Relaxed structures from a DFT study of interstitial B in Sb2S3 (Pnma)

They can include metastable forms and reference structures, such as a clean host or a free molecule. Learned potentials proposed many of the starting structures, and made any amorphous part.

A periodic cell (BS72Sb48, charge +2, atomic moments summing to 0.5 μB), relaxed in r2SCAN+rVV10:
121
Lattice="0 11.4668 -11.2231 0 -11.4668 -11.2231 -11.522 0 -11.2231" pbc="T T T"
S -11.513 -0.465 -29.835
Sb -11.427 3.133 -29.704
Sb -9.593 -1.139 -28.101
S -7.656 1.455 -27.063
S -11.51 1.54 -26.999
S -7.675 -2.278 -26.331
Sb -9.577 2.621 -25.871
S -9.625 -5.178 -25.553
S -9.551 6.225 -25.535
S -9.519 0.619 -24.228
S -5.781 0.586 -24.236
Sb -5.756 -3.203 -24.053
Sb -9.615 -3.171 -24.011
S -11.508 -7.989 -23.449
S -7.647 3.543 -23.362
S -7.708 -4.282 -22.75
S -11.52 7.196 -22.763
S -7.658 7.185 -22.749
Sb -7.7 1.161 -22.537
Sb -3.82 1.182 -22.479
Sb -11.518 1.205 -22.412
Sb -9.369 -6.888 -21.769
Sb -5.987 4.588 -21.765
Sb -9.722 4.636 -21.61
S -9.602 -1.412 -21.401
S -5.773 -1.414 -21.414
S -1.921 -1.391 -21.414
S -9.59 10.054 -21.413
S -1.922 2.302 -20.759
S -9.659 2.325 -20.715
S -9.666 -9.04 -20.586
S -5.693 2.438 -20.569
Sb -7.678 -2.51 -20.133
Sb -3.841 -2.479 -20.142
Sb -11.52 8.988 -20.14
Sb -7.681 8.957 -20.133
S -3.776 -6.25 -19.902
S -7.585 -6.236 -19.925
S -7.781 5.226 -19.926
S -3.546 5.326 -19.732
B -1.914 5.688 -18.707
S -7.705 -0.506 -18.602
S -3.852 -0.467 -18.612
S -7.656 10.963 -18.604
Sb -3.94 3.132 -18.505
Sb -7.611 -8.322 -18.44
Sb -7.754 3.145 -18.438
S -5.758 -3.41 -17.852
S -9.607 8.061 -17.854
S -9.61 -3.46 -17.845
S -1.922 -3.378 -17.848
S -5.753 8.011 -17.847
S -1.908 4.404 -17.252
S -9.531 -7.213 -17.207
S -5.83 4.247 -17.21
S -5.717 -7.183 -17.148
S -1.922 -7.163 -17.108
S -9.65 4.284 -17.142
Sb -5.773 -1.142 -16.878
Sb -9.617 -1.216 -16.827
Sb -1.923 -1.13 -16.842
Sb -5.747 10.255 -16.829
Sb -11.492 -4.596 -16.057
Sb -7.661 -4.548 -16.082
Sb -3.832 -4.511 -16.079
Sb -0.012 -4.507 -16.075
Sb -7.707 6.923 -16.087
Sb -3.874 6.869 -16.061
S -3.837 -10.029 -15.769
S -7.707 1.449 -15.835
S -3.853 1.536 -15.773
S -7.688 -2.281 -15.107
S -3.836 -2.245 -15.098
S -0.005 -2.241 -15.099
S -3.824 9.131 -15.113
Sb -5.766 -8.871 -14.594
Sb -9.594 2.598 -14.597
Sb -5.786 2.619 -14.646
Sb -1.922 -8.884 -14.542
S -5.739 -5.182 -14.329
S -1.921 -5.177 -14.321
Sb -1.926 2.573 -14.33
S -5.813 6.228 -14.316
S -1.922 6.227 -14.319
S -1.919 -10.913 -12.975
S -1.92 0.511 -12.989
S -9.585 0.589 -13.008
S -5.845 0.618 -13.004
Sb -9.611 -3.203 -12.831
Sb -5.753 -3.173 -12.788
Sb -1.92 -3.149 -12.803
Sb -1.921 8.266 -12.844
S -3.826 3.442 -12.257
S -0.014 3.444 -12.261
S -3.856 -7.993 -12.23
S -7.71 3.543 -12.146
S -3.827 -4.261 -11.534
S -0.012 -4.265 -11.533
S -3.842 7.194 -11.541
Sb -7.671 1.167 -11.305
Sb -0.009 -10.282 -11.249
Sb -3.858 1.196 -11.197
Sb -1.919 -6.962 -10.67
Sb -1.916 4.579 -10.517
Sb -5.651 4.636 -10.387
S -5.759 -1.412 -10.178
S -1.915 -1.445 -10.194
S -5.704 2.324 -9.493
S -1.922 2.289 -9.537
Sb -3.832 -2.564 -8.951
Sb 0 -2.566 -8.949
S -0.064 5.225 -8.675
S -0.288 -6.148 -8.517
S -3.81 -0.529 -7.41
S -0.027 -0.53 -7.409
Sb -3.809 3.169 -7.152
Sb -0.033 3.174 -7.155
S -1.914 -3.966 -6.848
Sb -1.919 -0.89 -5.702
S -0.003 1.44 -4.546
S -0.018 -2.331 -3.889

A periodic cell (BS36Sb24, charge +3), relaxed in HSE06 with forces of up to 0.12 eV/Å left:
61
Lattice="0 0 -11.2231 0 -11.4668 0 -11.522 0 0" pbc="T T T"
Sb -3.833 -10.261 -11.212
Sb -0.018 -10.265 -11.204
Sb -1.918 -6.96 -10.692
Sb -9.5 -6.887 -10.542
Sb -5.895 -6.866 -10.539
S -1.93 -1.453 -10.207
S -9.626 -1.41 -10.163
S -5.753 -1.389 -10.172
S -1.926 -9.161 -9.583
S -9.703 -9.046 -9.438
S -5.638 -9.01 -9.401
Sb -3.835 -2.559 -8.988
Sb -0.028 -2.577 -8.972
Sb -7.685 -2.472 -8.914
S -7.693 -6.254 -8.761
S -0.279 -6.183 -8.564
S -3.53 -6.169 -8.54
B -1.906 -5.78 -7.527
S -7.682 -0.518 -7.38
Sb -11.432 -8.315 -7.253
Sb -7.665 -8.314 -7.257
Sb -3.907 -8.321 -7.288
S -0.131 -0.661 -7.315
S -3.73 -0.638 -7.314
S -1.898 -3.964 -6.92
S -9.58 -3.436 -6.633
S -5.763 -3.439 -6.631
S -1.879 -7.045 -6.074
S -9.561 -7.218 -5.993
S -5.768 -7.224 -6.008
Sb -9.612 -1.198 -5.656
Sb -5.77 -1.198 -5.663
Sb -1.938 -0.832 -5.467
Sb -11.502 -4.576 -4.905
Sb -3.829 -4.581 -4.906
Sb -7.667 -4.498 -4.913
S -7.711 -10.002 -4.64
S -0.041 -9.895 -4.56
S -3.845 -9.932 -4.541
S -3.711 -2.282 -4.06
S -0.125 -2.273 -4.059
S -7.682 -2.273 -3.911
Sb -5.809 -8.854 -3.457
Sb -9.594 -8.83 -3.469
S -1.907 -5.182 -3.157
S -5.72 -5.139 -3.154
Sb -1.954 -8.88 -3.143
S -9.609 -5.135 -3.147
S -9.545 -10.785 -1.777
S -5.837 -10.79 -1.776
S -1.932 -10.905 -1.741
Sb -9.597 -3.184 -1.604
Sb -5.725 -3.185 -1.607
Sb -1.899 -3.209 -1.606
S -11.519 -8.018 -1.022
S -3.857 -8.007 -1.022
S -7.679 -7.872 -0.877
S -7.652 -4.24 -0.364
S -11.505 -4.272 -0.341
S -3.81 -4.261 -0.331
Sb -7.702 -10.328 -0.143

A periodic cell (BS36Sb24, charge +2, net moment 1 μB), relaxed in HSE06 with forces of up to 0.11 eV/Å left:
61
Lattice="0 0 -11.2231 0 -11.4668 0 -11.522 0 0" pbc="T T T"
Sb -3.833 -10.253 -11.208
Sb -0.018 -10.255 -11.2
Sb -1.921 -6.949 -10.694
Sb -9.496 -6.869 -10.539
Sb -5.894 -6.851 -10.531
S -9.603 -1.408 -10.201
S -5.789 -1.393 -10.208
S -1.935 -1.426 -10.205
S -1.924 -9.153 -9.585
S -9.712 -9.031 -9.426
S -5.63 -9.003 -9.387
Sb -3.857 -2.506 -8.976
Sb -0.015 -2.524 -8.966
Sb -7.689 -2.471 -8.931
S -7.692 -6.26 -8.741
S -0.28 -6.185 -8.552
S -3.526 -6.178 -8.531
B -1.903 -5.77 -7.516
S -0.034 -0.552 -7.402
S -7.683 -0.53 -7.372
S -3.825 -0.531 -7.404
Sb -7.664 -8.331 -7.261
Sb -3.892 -8.333 -7.278
Sb -11.439 -8.32 -7.244
S -1.905 -3.955 -6.915
S -9.598 -3.432 -6.638
S -5.748 -3.434 -6.636
S -1.877 -7.036 -6.06
S -9.559 -7.233 -5.99
S -5.765 -7.243 -6.008
Sb -1.935 -0.934 -5.692
Sb -9.619 -1.207 -5.641
Sb -5.765 -1.206 -5.648
Sb -3.847 -4.552 -4.863
Sb -11.486 -4.55 -4.863
Sb -7.669 -4.518 -4.901
S -7.71 -10.007 -4.632
S -0.022 -9.93 -4.553
S -3.87 -9.964 -4.538
S -7.681 -2.285 -3.921
S -3.815 -2.306 -3.94
S -0.019 -2.298 -3.945
Sb -9.589 -8.818 -3.468
Sb -5.815 -8.835 -3.468
Sb -1.953 -8.935 -3.189
S -9.567 -5.189 -3.14
S -5.765 -5.191 -3.144
S -1.905 -5.183 -3.143
S -9.539 -10.775 -1.768
S -5.838 -10.772 -1.768
S -1.932 -10.915 -1.726
Sb -9.591 -3.215 -1.615
Sb -5.725 -3.212 -1.626
Sb -1.9 -3.19 -1.642
S -11.515 -8.008 -1.016
S -3.858 -7.997 -1.009
S -7.677 -7.866 -0.856
S -11.509 -4.262 -0.359
S -3.806 -4.256 -0.354
S -7.651 -4.29 -0.339
Sb -7.698 -10.329 -0.13

A periodic cell (BS36Sb24, charge +1), relaxed in HSE06:
61
Lattice="0 0 -11.2231 0 -11.4668 0 -11.522 0 0" pbc="T T T"
B -0.003 -9.423 -10.813
Sb -9.629 -6.869 -10.581
Sb -1.885 -6.869 -10.574
Sb -5.756 -6.993 -10.523
S -9.598 -1.513 -10.083
S -5.78 -1.47 -10.125
S -1.968 -1.518 -10.087
S -9.915 -9.221 -9.762
S -1.618 -9.216 -9.753
S -5.775 -9.25 -9.57
S -7.73 -6.403 -8.816
S -3.798 -6.403 -8.811
S -11.52 -6.254 -8.796
Sb -7.655 -2.558 -8.824
Sb -3.899 -2.557 -8.835
Sb -0.016 -2.583 -8.809
S -7.664 -0.583 -7.307
S -3.861 -0.583 -7.307
S -0.009 -0.585 -7.321
Sb -7.683 -8.315 -7.2
Sb -3.818 -8.316 -7.196
Sb -11.509 -8.222 -7.222
S -9.592 -3.453 -6.57
S -1.92 -3.46 -6.56
S -5.754 -3.458 -6.536
S -9.577 -7.181 -5.962
S -5.748 -7.22 -6.042
S -1.921 -7.175 -5.971
Sb -9.601 -1.22 -5.58
Sb -5.762 -1.212 -5.571
Sb -1.921 -1.217 -5.588
Sb -11.505 -4.562 -4.811
Sb -7.666 -4.566 -4.806
Sb -3.814 -4.567 -4.797
S -7.693 -9.953 -4.584
S -3.871 -9.951 -4.59
S -0.029 -9.99 -4.619
S -11.51 -2.319 -3.85
S -7.693 -2.33 -3.839
S -3.825 -2.337 -3.821
Sb -9.649 -8.913 -3.353
Sb -1.926 -8.902 -3.368
Sb -5.784 -8.902 -3.299
S -9.593 -5.207 -3.081
S -5.75 -5.223 -3.085
S -1.888 -5.195 -3.073
S -9.507 -11.049 -2.001
S -2.048 -11.03 -1.99
S -5.77 -10.932 -1.799
Sb -9.578 -3.242 -1.526
Sb -5.741 -3.248 -1.544
Sb -1.891 -3.208 -1.535
S -7.71 -8.067 -1.054
S -3.83 -8.065 -1.045
S -0.005 -8.124 -0.954
Sb -0.018 -0.051 -0.574
S -11.505 -4.302 -0.276
S -7.658 -4.325 -0.284
S -3.817 -4.297 -0.294
Sb -7.707 -10.32 -0.109
Sb -3.843 -10.319 -0.105

A periodic cell (BS36Sb24, charge -1), relaxed in HSE06 with forces of up to 0.10 eV/Å left:
61
Lattice="0 0 -11.2231 0 -11.4668 0 -11.522 0 0" pbc="T T T"
B 0 -9.403 -10.679
Sb -9.548 -6.881 -10.515
Sb -1.954 -6.887 -10.529
Sb -5.764 -7.014 -10.348
S -9.595 -1.578 -10.056
S -1.983 -1.578 -10.073
S -5.79 -1.511 -10.113
S -9.887 -9.229 -9.675
S -1.618 -9.203 -9.624
S -5.745 -9.193 -9.249
Sb -7.646 -2.621 -8.8
Sb -3.921 -2.608 -8.82
Sb -0.027 -2.623 -8.759
S -7.806 -6.392 -8.663
S -3.731 -6.368 -8.66
S -11.499 -6.214 -8.73
S -0.022 -0.587 -7.354
Sb -11.503 -8.199 -7.303
S -7.664 -0.596 -7.34
S -3.865 -0.585 -7.35
Sb -3.909 -8.447 -7.228
Sb -7.648 -8.457 -7.131
S -9.592 -3.415 -6.564
S -1.94 -3.424 -6.55
S -5.758 -3.408 -6.5
S -5.766 -7.238 -6.057
S -9.625 -7.143 -5.891
S -1.836 -7.142 -5.944
Sb -9.59 -1.186 -5.564
Sb -1.94 -1.176 -5.584
Sb -5.766 -1.039 -5.574
S -7.576 -10.045 -4.766
S -3.931 -10.026 -4.789
Sb -7.647 -4.476 -4.821
Sb -3.858 -4.48 -4.813
S -11.514 -10.08 -4.676
Sb -11.517 -4.541 -4.72
S -11.514 -2.257 -3.837
S -3.813 -2.267 -3.816
S -7.718 -2.249 -3.84
Sb -1.482 -8.373 -3.719
Sb -5.75 -9.001 -3.571
Sb -10.105 -8.313 -3.65
S -9.591 -5.118 -3.052
S -5.766 -5.148 -3.088
S -1.9 -5.12 -3.048
S -9.531 -10.956 -1.924
S -2.021 -10.915 -1.931
S -5.751 -10.913 -1.826
Sb -5.747 -3.19 -1.51
Sb -1.881 -3.123 -1.462
Sb -9.591 -3.155 -1.433
S -7.64 -8.004 -0.889
S -3.869 -7.99 -0.869
S -0.024 -8.091 -0.78
Sb -0.026 -0.004 -0.525
S -11.506 -4.297 -0.261
S -7.655 -4.315 -0.286
S -3.831 -4.277 -0.304
Sb -7.815 -10.346 -0.229
Sb -3.753 -10.346 -0.227

A periodic cell (BS36Sb24, charge +3), relaxed in DD-RSH-CAM with forces of up to 0.12 eV/Å left:
61
Lattice="0 0 -11.2231 0 -11.4668 0 -11.522 0 0" pbc="T T T"
Sb -3.836 -10.263 -11.211
Sb -0.017 -10.267 -11.203
Sb -1.919 -6.956 -10.689
Sb -9.502 -6.887 -10.542
Sb -5.894 -6.865 -10.54
S -1.931 -1.452 -10.211
S -9.625 -1.411 -10.168
S -5.755 -1.389 -10.178
S -1.927 -9.163 -9.582
S -9.7 -9.051 -9.437
S -5.64 -9.014 -9.399
Sb -3.836 -2.562 -8.991
Sb -0.028 -2.581 -8.975
Sb -7.685 -2.476 -8.914
S -7.693 -6.251 -8.76
S -0.279 -6.178 -8.564
S -3.529 -6.164 -8.538
B -1.905 -5.778 -7.525
S -7.682 -0.517 -7.382
Sb -11.433 -8.316 -7.252
Sb -7.663 -8.317 -7.256
Sb -3.903 -8.323 -7.286
S -0.129 -0.658 -7.32
S -3.732 -0.634 -7.318
S -1.898 -3.963 -6.92
S -9.58 -3.437 -6.633
S -5.763 -3.441 -6.631
S -1.878 -7.043 -6.071
S -9.561 -7.215 -5.99
S -5.766 -7.222 -6.005
Sb -9.613 -1.195 -5.655
Sb -5.769 -1.195 -5.661
Sb -1.939 -0.833 -5.47
Sb -11.499 -4.577 -4.903
Sb -3.831 -4.583 -4.904
Sb -7.666 -4.5 -4.913
S -7.712 -10.004 -4.645
S -0.045 -9.897 -4.566
S -3.842 -9.936 -4.545
S -3.715 -2.28 -4.055
S -0.122 -2.271 -4.056
S -7.682 -2.272 -3.91
Sb -5.809 -8.852 -3.461
Sb -9.596 -8.828 -3.473
S -1.907 -5.183 -3.154
S -5.721 -5.141 -3.151
Sb -1.954 -8.88 -3.14
S -9.607 -5.138 -3.143
S -9.546 -10.789 -1.779
S -5.837 -10.793 -1.778
S -1.932 -10.909 -1.74
Sb -9.596 -3.18 -1.602
Sb -5.725 -3.181 -1.606
Sb -1.899 -3.205 -1.604
S -11.519 -8.016 -1.024
S -3.858 -8.005 -1.024
S -7.68 -7.869 -0.883
S -7.651 -4.241 -0.358
S -11.504 -4.274 -0.338
S -3.81 -4.262 -0.327
Sb -7.703 -10.328 -0.141

A periodic cell (BS36Sb24, charge +2, net moment 1 μB), relaxed in DD-RSH-CAM with forces of up to 0.11 eV/Å left:
61
Lattice="0 0 -11.2231 0 -11.4668 0 -11.522 0 0" pbc="T T T"
Sb -3.835 -10.254 -11.207
Sb -0.017 -10.256 -11.201
Sb -1.921 -6.945 -10.691
Sb -9.496 -6.87 -10.539
Sb -5.893 -6.851 -10.532
S -9.604 -1.409 -10.203
S -5.79 -1.392 -10.211
S -1.936 -1.427 -10.209
S -1.924 -9.155 -9.584
S -9.71 -9.036 -9.424
S -5.632 -9.007 -9.383
Sb -3.857 -2.513 -8.979
Sb -0.017 -2.532 -8.968
Sb -7.69 -2.477 -8.932
S -7.693 -6.257 -8.739
S -0.28 -6.178 -8.551
S -3.525 -6.172 -8.528
B -1.903 -5.766 -7.515
S -0.038 -0.555 -7.403
S -7.683 -0.531 -7.374
S -3.822 -0.533 -7.404
Sb -7.663 -8.333 -7.26
Sb -3.886 -8.336 -7.276
Sb -11.44 -8.321 -7.242
S -1.906 -3.951 -6.914
S -9.598 -3.434 -6.637
S -5.747 -3.437 -6.636
S -1.875 -7.031 -6.057
S -9.559 -7.229 -5.987
S -5.763 -7.241 -6.005
Sb -1.935 -0.921 -5.684
Sb -9.619 -1.205 -5.64
Sb -5.766 -1.204 -5.648
Sb -11.485 -4.552 -4.862
Sb -3.848 -4.555 -4.863
Sb -7.669 -4.52 -4.902
S -7.712 -10.013 -4.638
S -0.029 -9.935 -4.559
S -3.866 -9.97 -4.543
S -7.682 -2.284 -3.921
S -3.813 -2.303 -3.941
S -0.022 -2.294 -3.946
Sb -9.589 -8.817 -3.472
Sb -5.817 -8.835 -3.473
Sb -1.954 -8.935 -3.188
S -9.568 -5.189 -3.138
S -5.764 -5.19 -3.142
S -1.905 -5.183 -3.14
S -9.539 -10.779 -1.771
S -5.838 -10.776 -1.77
S -1.933 -10.92 -1.726
Sb -9.59 -3.208 -1.614
Sb -5.723 -3.206 -1.625
Sb -1.9 -3.186 -1.641
S -11.514 -8.006 -1.019
S -3.859 -7.994 -1.012
S -7.677 -7.863 -0.862
S -11.508 -4.262 -0.357
S -3.805 -4.256 -0.351
S -7.649 -4.29 -0.335
Sb -7.699 -10.329 -0.128

A periodic cell (BS36Sb24, charge +1), relaxed in DD-RSH-CAM:
61
Lattice="0 0 -11.2231 0 -11.4668 0 -11.522 0 0" pbc="T T T"
B -0.003 -9.42 -10.812
Sb -9.626 -6.866 -10.581
Sb -1.887 -6.866 -10.573
Sb -5.757 -6.992 -10.524
S -9.601 -1.512 -10.089
S -5.781 -1.468 -10.129
S -1.967 -1.518 -10.092
S -9.915 -9.223 -9.76
S -1.618 -9.217 -9.751
S -5.775 -9.252 -9.568
S -7.73 -6.4 -8.814
S -3.798 -6.4 -8.808
S -11.52 -6.25 -8.795
Sb -7.656 -2.561 -8.826
Sb -3.901 -2.559 -8.836
Sb -0.018 -2.588 -8.81
S -7.664 -0.582 -7.309
S -3.861 -0.581 -7.308
S -0.009 -0.585 -7.323
Sb -7.682 -8.317 -7.197
Sb -3.817 -8.318 -7.193
Sb -11.508 -8.224 -7.22
S -9.591 -3.456 -6.571
S -1.921 -3.463 -6.561
S -5.753 -3.461 -6.536
S -9.576 -7.178 -5.957
S -5.747 -7.216 -6.037
S -1.92 -7.171 -5.967
Sb -9.601 -1.218 -5.58
Sb -5.762 -1.212 -5.57
Sb -1.921 -1.216 -5.588
Sb -11.504 -4.564 -4.813
Sb -7.666 -4.568 -4.807
Sb -3.813 -4.569 -4.797
S -7.694 -9.956 -4.587
S -3.871 -9.954 -4.594
S -0.03 -9.992 -4.624
S -11.509 -2.317 -3.85
S -7.693 -2.328 -3.838
S -3.824 -2.335 -3.819
Sb -9.649 -8.911 -3.356
Sb -1.927 -8.899 -3.371
Sb -5.785 -8.9 -3.299
S -9.592 -5.209 -3.08
S -5.75 -5.224 -3.083
S -1.886 -5.196 -3.071
S -9.506 -11.055 -2.006
S -2.05 -11.035 -1.995
S -5.77 -10.935 -1.801
Sb -9.578 -3.241 -1.524
Sb -5.74 -3.243 -1.542
Sb -1.888 -3.203 -1.533
S -7.71 -8.065 -1.056
S -3.83 -8.062 -1.046
S -0.005 -8.121 -0.955
Sb -0.019 -0.054 -0.577
S -11.505 -4.305 -0.272
S -7.657 -4.327 -0.278
S -3.816 -4.296 -0.29
Sb -7.709 -10.321 -0.109
Sb -3.842 -10.32 -0.104

A periodic cell (BS36Sb24, charge -1), relaxed in DD-RSH-CAM:
61
Lattice="0 0 -11.2231 0 -11.4668 0 -11.522 0 0" pbc="T T T"
B -11.521 -9.395 -10.679
Sb -9.555 -6.874 -10.509
Sb -1.946 -6.878 -10.517
Sb -5.762 -7.01 -10.343
S -9.597 -1.586 -10.065
S -1.984 -1.583 -10.082
S -5.792 -1.513 -10.121
S -9.888 -9.227 -9.675
S -1.615 -9.202 -9.624
S -5.745 -9.2 -9.26
Sb -7.643 -2.622 -8.798
Sb -3.926 -2.608 -8.82
Sb -0.028 -2.628 -8.767
S -7.803 -6.391 -8.661
S -3.732 -6.368 -8.657
S -11.499 -6.208 -8.722
S -3.867 -0.581 -7.356
S -0.024 -0.591 -7.356
Sb -11.503 -8.2 -7.292
S -7.665 -0.592 -7.346
Sb -3.907 -8.446 -7.216
Sb -7.642 -8.451 -7.125
S -9.593 -3.415 -6.567
S -1.939 -3.424 -6.554
S -5.758 -3.409 -6.508
S -5.762 -7.233 -6.045
S -9.619 -7.148 -5.887
S -1.843 -7.145 -5.941
Sb -9.589 -1.178 -5.566
Sb -1.944 -1.17 -5.584
Sb -5.768 -1.044 -5.576
S -7.568 -10.05 -4.764
S -3.937 -10.03 -4.788
Sb -7.648 -4.48 -4.819
Sb -3.856 -4.483 -4.809
S -11.516 -10.078 -4.681
Sb -11.518 -4.553 -4.726
S -11.515 -2.26 -3.844
S -3.815 -2.262 -3.815
S -7.718 -2.246 -3.84
Sb -1.506 -8.391 -3.722
Sb -5.75 -8.999 -3.563
Sb -10.084 -8.329 -3.65
S -9.589 -5.124 -3.052
S -5.766 -5.146 -3.086
S -1.902 -5.126 -3.046
S -9.54 -10.951 -1.937
S -2.012 -10.905 -1.94
S -5.751 -10.928 -1.828
Sb -5.746 -3.186 -1.507
Sb -1.874 -3.116 -1.463
Sb -9.595 -3.152 -1.431
S -7.645 -7.988 -0.89
S -3.863 -7.973 -0.864
S -0.022 -8.092 -0.785
Sb -0.025 -0.013 -0.521
S -11.507 -4.306 -0.258
S -7.658 -4.319 -0.283
S -3.826 -4.276 -0.301
Sb -7.814 -10.34 -0.231
Sb -3.758 -10.338 -0.226

A periodic cell (BS36Sb24, charge -1), relaxed in r2SCAN+rVV10:
61
Lattice="0 0 -11.2231 0 -11.4668 0 -11.522 0 0" pbc="T T T"
B -0.001 -9.414 -10.676
Sb -9.55 -6.862 -10.519
Sb -1.961 -6.868 -10.528
Sb -5.769 -6.99 -10.344
S -9.596 -1.567 -10.07
S -1.982 -1.567 -10.088
S -5.792 -1.495 -10.139
S -9.883 -9.247 -9.664
S -1.623 -9.221 -9.61
S -5.747 -9.199 -9.229
Sb -7.642 -2.64 -8.811
Sb -3.925 -2.626 -8.834
Sb -0.025 -2.645 -8.758
S -7.806 -6.364 -8.655
S -11.501 -6.199 -8.716
S -3.738 -6.339 -8.648
S -7.663 -0.576 -7.366
S -3.865 -0.564 -7.378
S -0.022 -0.564 -7.375
Sb -11.504 -8.22 -7.3
Sb -3.906 -8.461 -7.222
Sb -7.652 -8.47 -7.122
S -9.593 -3.424 -6.579
S -1.937 -3.433 -6.567
S -5.755 -3.426 -6.517
S -5.766 -7.229 -6.037
S -9.618 -7.12 -5.888
S -1.838 -7.112 -5.945
Sb -9.591 -1.167 -5.57
Sb -1.942 -1.156 -5.59
Sb -5.764 -1.018 -5.576
S -7.583 -10.048 -4.764
S -3.927 -10.032 -4.792
Sb -7.644 -4.499 -4.821
Sb -3.857 -4.503 -4.813
S -11.515 -10.069 -4.667
Sb -11.517 -4.555 -4.721
S -3.816 -2.265 -3.809
S -11.514 -2.244 -3.833
S -7.714 -2.246 -3.833
Sb -1.495 -8.341 -3.709
Sb -5.747 -8.969 -3.574
Sb -10.086 -8.287 -3.632
S -5.765 -5.175 -3.071
S -9.586 -5.142 -3.029
S -1.903 -5.145 -3.024
S -9.516 -10.992 -1.951
S -2.033 -10.945 -1.956
S -5.752 -10.945 -1.857
Sb -5.747 -3.17 -1.5
Sb -9.588 -3.133 -1.419
Sb -1.883 -3.1 -1.449
S -7.639 -8.003 -0.905
S -3.871 -7.99 -0.88
S -0.027 -8.095 -0.786
Sb -0.026 -0.03 -0.53
S -7.652 -4.326 -0.264
S -3.832 -4.287 -0.282
Sb -7.808 -10.369 -0.23
Sb -3.76 -10.37 -0.228
S -11.504 -4.305 -0.24
